Calculated properties

r²SCAN run on BaPdO2 in Cmcm finished: volume per atom = 19 Å³/atom
r²SCAN+U run on V6O11 in P-1 finished: volume per atom = 10 Å³/atom; vs experiment: volume 10.00 Å³/atom (diffraction)
HSE run on CdZnSi2N4 in Pc finished: volume per atom = 11 Å³/atom
r²SCAN run on LiSrNd3TiO8 in Cm finished: volume per atom = 13 Å³/atom
r²SCAN run on Ni7Cu4Sn3Sb5 in Amm2 finished: volume per atom = 16 Å³/atom
r²SCAN run on CaPb(BO3)2 in R-3 finished: volume per atom = 12 Å³/atom
r²SCAN run on SrLa3Cr2Ru2O12 in P1 finished: volume per atom = 12 Å³/atom
r²SCAN run on KLiS4 in C2/c finished: volume per atom = 25 Å³/atom
r²SCAN run on NdPtSb in F-43m finished: volume per atom = 25 Å³/atom
r²SCAN run on LaCoN in P4_2/mmc finished: volume per atom = 17 Å³/atom
r²SCAN run on Na6Th7GeF30 in R-3 finished: volume per atom = 14 Å³/atom
r²SCAN run on Ca3MgS4 in R-3m finished: volume per atom = 22 Å³/atom
r²SCAN run on SrMg2Al2N4 in P4/m finished: volume per atom = 12 Å³/atom
r²SCAN run on Ca3Pt2 in C2/m finished: volume per atom = 26 Å³/atom
r²SCAN run on HfW4N8 in P2/m finished: volume per atom = 10 Å³/atom
r²SCAN+rVV10 run on Ba3Ga2C12 in P-6m2 finished: volume per atom = 15 Å³/atom
r²SCAN run on Ti2VC3 in P-3m1 finished: volume per atom = 10 Å³/atom
r²SCAN run on VW8O25 in P-1 finished: volume per atom = 14 Å³/atom
GGA-PBEsol run on Cu3Ta2O8 in P-1 finished: volume per atom = 11 Å³/atom
r²SCAN+rVV10 run on TlGa3As4 in I-42m finished: volume per atom = 24 Å³/atom
r²SCAN+rVV10 run on Cs3Ga6Ge7As4 in F-43m finished: volume per atom = 24 Å³/atom
r²SCAN run on MgZnS2 in I-42d finished: volume per atom = 21 Å³/atom
r²SCAN+rVV10 run on CuZn6AlSe8 in F-43m finished: volume per atom = 22 Å³/atom
r²SCAN run on Na3Ga3W2O12 in Ia-3d finished: volume per atom = 12 Å³/atom